First-principles data

When NbPt3 (space group Pm-3m) is calculated with MACE-MPA-0 (machine-learned potential), the V/N is 16 Å3/atom. In experiments on NbPt3 (P21/m), the volume is 15.35 Å³/atom (diffraction). We ran DFT (r2SCAN) on Zn4GaGe (space group Pmmm) and found that its ρ_calc is 7.056 g/cc, its average nearest-neighbor distance is 2.597 angstrom, its lattice parameter a is 3.060 angstrom, its b-axis lattice constant is 3.964 angstrom, its c lattice constant is 7.835 angstrom and its average of the 12 shortest interatomic distances from the Ge site is 2.834 angstrom. We ran PBEsol+D3 on Cu2HgSiSe2S2 (space group Fmm2) and found that its V/N is 20 Å3/atom. We ran DFT (r2SCAN) on ordered Ta0.5Nb0.5Al2 (space group F-43m) (on the lattice of ZrNbAl4) and found that its average nearest-neighbor distance is 2.749 angstrom and its average of the 16 shortest interatomic distances from the Ta site is 3.086 angstrom. When KAg3ZrSe4 (space group P-43m) (-0.8% uniaxial strain along [110]) is calculated with DFT (PBEsol), the V/N is 29 Å3/atom. We ran rVV10 on Sn4TiS4Se6 (space group P3m1) (+2.25% biaxial strain in the (0001) plane) and found that its V/N is 25 Å3/atom. We ran LC-ωPBE on Li2AgAl3Te6 (space group P31m) and found that its calculated bandgap energy is 5.4 eV. When Ag6InSn (space group Fm-3m) is calculated with DFT (r2SCAN), the lattice parameter a is 8.412 angstrom, the ρ_calc is 9.828 g/cc and the average nearest-neighbor distance is 2.974 angstrom. When SnO (space group Pmn21) is calculated with rVV10 (remark: without LO-TO splitting), the top zone-centre optical mode is 460 cm-1. When In7NP6 (space group R3m) is calculated with hybrid DFT (HSE06) (remark: doubtful: it includes the strain energy of another functional's geometry), the ΔHf is -0.2 eV/atom. We ran HISS on ZrTaSi (space group P4/nmm) and found that its calculated bandgap energy is 0.0 eV. When Li2CdSnS4 (space group I-42m) is calculated with DFT (r2SCAN), the calculated lowest direct bandgap is 2.377 eV. Experimentally, Li2CdSnS4 (Pmn21) has a band gap of 3.26 eV (powder, diffuse reflectance). When CsK2BiF6 (space group R3) (at 1.5 GPa) is calculated with DFT (PBEsol), the lowest zone-center optical phonon frequency (negative if imaginary) is 61.60 cm-1, the average high-frequency dielectric constant is 2.323, the direction-averaged n(0) is 1.524 and the birefringence (ne − no) is -0.023. We ran DFT (r2SCAN) on In3GaNSb3 (space group Pm) and found that its V/N is 28 Å3/atom. When BaLaSn2O6 (space group Fm-3m) is calculated with hybrid DFT (HSE06), the ΔHf is -2.1 eV/atom. When IrRhIn2 (space group P4/mmm) is calculated with PET-OMAD-S (machine-learned potential), the Γ-point frequency of the computational cell's topmost phonon branch is 204.8 cm-1 and the enthalpy of mixing ΔH_mix from the Pm-3m end members RhIn and IrIn is -2.181 meV/atom. We ran PBEsol+DMFT on CaNiN (space group P42/mmc) and found that its long-time d-shell moment in the paramagnet (maximum over sites) is 0.182 μ_B, its largest unscreened (instantaneous) d-shell local moment is 1.029 μ_B and its quasiparticle mass enhancement 1/Z is 1.555. When La4SnSe3 (space group I4/mmm) (+1.6% uniaxial strain along [100]) is calculated with DFT (PBEsol), the lowest zone-center optical phonon frequency (negative if imaginary) is 63.95 cm-1. We ran PET-OMat-S (machine-learned potential) on MgBeHg2Te4 (space group I-42m) and found that its Hill shear modulus is 17.03 GPa, its Young's modulus E in the Hill approximation is 44.58 GPa, its C11 is 55.33 GPa, its C12 is 31.14 GPa, its C13 is 31.91 GPa and its C33 is 49.19 GPa. We ran DFT (PBEsol) on BaCu3O4 (space group Cmmm) (remark: without LO-TO splitting) and found that its top zone-centre optical mode is 553 cm-1. We ran v2-sregTM on Ru7Pd (space group Im-3m) (on the lattice of Fe7Pd) and found that its electronic DOS in a window of about ±0.2 eV centered on the Fermi energy is 1.605 states/eV per atom. When KInS (space group Pnma) is calculated with hybrid DFT (HSE06), the elastic Debye temperature θD is 186.8 K. We ran TPSS on HfAsP (space group P4/nmm) (remark: doubtful: it includes the strain energy of another functional's geometry) and found that its ΔHf is -0.9 eV/atom. We ran optB86b-vdW on InPdCu2Sn8 (space group I4/mmm) and found that its electronic DOS in a window of about ±0.4 eV centered on the Fermi energy is 0.467 states/eV per atom. We ran DFT (LDA) on B5N4As (space group I-4) (remark: doubtful) and found that its electron band mass is 0.34 m_0. When SrAuPdSi2 (space group I-4m2) is calculated with WC, the electronic DOS in a window of about ±0.2 eV centered on the Fermi energy is 0.452 states/eV per atom. When NaLi2Sb (space group Fm-3m) is calculated with r²SCAN+D4 (remark: doubtful: it includes the strain energy of another functional's geometry), the enthalpy of mixing ΔH_mix from the Fm-3m end members Li3Sb and Na3Sb is -29.34 meV/atom. When LiPN2 (space group I-42d) is calculated with GLLB-SC, the hole effective mass mh* harmonically averaged over directions is 1.340 m_0. When Rh3Zn (space group P4/mmm) (on the lattice of Cu3Zn) is calculated with r²SCAN+SOC, the electronic DOS in a window of about ±0.2 eV centered on the Fermi energy is 0.945 states/eV per atom and the mean Fermi speed is 3.610 10⁵ m/s. When zinc-blende MnN is calculated with DFT (LDA), the V/N is 9 Å3/atom. When Ti4ZrS5Se5 (space group P3m1) is calculated with sX-LDA, the calculated bandgap energy is 0.0 eV. We ran HISS on Hf2TiS4Se2 (space group P3m1) (on the lattice of Hf2SnS4Se2) and found that its calculated lowest direct bandgap is 1.508 eV.